Nb1 Se6 Sn2 (C2/m) / r2SCAN+D3(BJ) / DOS near E_F (about ±0.2 eV) 0.204 states/eV per atom
Hf1 Mo1 S6 Zr1 (P-31c) / HSE06+D3(BJ) / calculated E_gap 0.00 eV
Cr1 Na2 Sc1 Se4 (P2/m), magnetic configuration: parallel / r2SCAN / mean atomic volume 21.8 Å^3/atom
Mo1 O8 W1 Zr1 (Cm), [010] axis strained uniaxially by +0.75% / evGW0@PBEsol / calculated lowest direct bandgap 5.000 eV
Al2 Ga3 P2 Sb3 (I-4m2), +1.5% [110]/[001] shear strain / PBEsol / strain energy per atom 0.776 meV atom⁻¹ / shearing stress 0.658 GPa
As2 S1 Se2 (C2/m), at 2 GPa / rMS-RPBEl / calculated E_gap 0.72 eV [measured: As2 S1 Se2 (amorphous) at ambient pressure: optical gap = 1.62 eV (298 K, glass; edge at 15% transmission, 0.178 cm thick (absorption about 8 cm-1), optical transmission)]
Ag1 Ga1 Ge1 Se4 (I-4) / PBEsol / effective mass of electrons 0.12 m_0
Fe2 Ni2 Pd2 Pt1 (C2/m) / PBEsol / a-axis lattice constant 8.198 Å / b-axis lattice constant 3.748 Å / unit cell dimension c 5.879 Å / theoretical density 11.87 g/cm^3 / nearest-neighbor distance averaged over all atoms 2.515 Å / β (conventional cell) 99.53 degrees
B2 In3 Sb5 (I-4m2) / PBEsol / DOS near E_F (about ±0.2 eV) 0.144 states/eV per atom
SrCuMnGe2 (C2) / HSEsol (remark: not the ground state; doubtful: it includes the strain energy of another functional's geometry) / energy relative to the ordered I-4m2 structure 71.59 meV atom⁻¹
beta-Y2NCl3 (C2/m), +2.4% uniaxial strain along [010] / r2SCAN / a-axis lattice constant 15.60 Å / b-axis lattice constant 3.917 Å / unit cell dimension c 10.46 Å / theoretical density 3.576 g/cm^3 / nearest-neighbor distance averaged over all atoms 2.510 Å / minimum first-shell distance around N 2.233 Å
Pb3Zn5S8 (P3m1) / r2SCAN / theoretical density 5.161 g/cm^3 / nearest-neighbor distance averaged over all atoms 2.443 Å / a-axis lattice constant 3.892 Å / unit cell dimension c 29.55 Å / average Zn-site bond length (4 nearest neighbors) 2.361 Å
Rh3Ni3Ru2Al8 (P4/mmm), P4/mmm order with 50% unlike pairs / PBEsol / DOS near E_F (about ±0.4 eV) 0.348 states/eV per atom
Ge4 N8 Si1 Zr1 (I-4) / PBEsol (remark: doubtful) / hole eff. mass (directional harmonic avg.) 2.639 m_0
Mg2HfTiN4 (P-1), P2/m order / PBEsol (remark: doubtful: the cells may differ in a second way, such as a distortion that only some of them made, so their differences needn't come from the stated change) / calculated E_gap 0.55 eV
Si1 V5 (Cmmm), +2% isotropic strain within the (001) plane / PET-MAD-S 1.6 (machine-learned potential) / strain energy per atom 9.099 meV atom⁻¹ / average of the two in-plane principal stresses (tension taken as positive) 5.096 GPa
As2 O4 Sr3 Te2 (R-3m) / r2SCAN+D3(BJ) / hole eff. mass (directional harmonic avg.) 0.403 m_0
ordered Hf0.125Ti0.875O2 (P1), [001] axis strained uniaxially by -1% / HSE06 / calculated E_gap 3.92 eV
Co1 Ge2 Ni1 Si2 Zr4 (Cm) / HSE06 / mean atomic volume 16.2 Å^3/atom
ZnVO3 (C2/c), spins alternating (001) planes / SOGGA (remark: doubtful: it includes the strain energy of another functional's geometry) / energy difference E − E_FM (reference initialized as FM) 80.02 meV per V atom
scheelite-type BaWO4 (I41/a), initial structure: I41/a / PBEsol / K_0 63 GPa [measured: bulk modulus = 57 GPa (scheelite, powder x-ray diffraction under pressure)]
H8 Mn3 O12 P2 (P21/c) / r2SCAN+rVV10 (remark: not the ground state) / maximum local spin moment 4.392 μB
Be1 Cu2 Ge1 S4 (I-4) / PET-OMAD-S+D3(BJ) (machine-learned potential) / elastic tensor component C44 55.09 GPa / ν_VRH 0.312 / longitudinal wave velocity of the polycrystalline aggregate 5.895 km/s / isotropic aggregate V_S 3.082 km/s / Debye temperature from elastic wave velocities 405.1 K
Cd5ZnS5Se (Cm) / r2SCAN / calculated E_gap 1.52 eV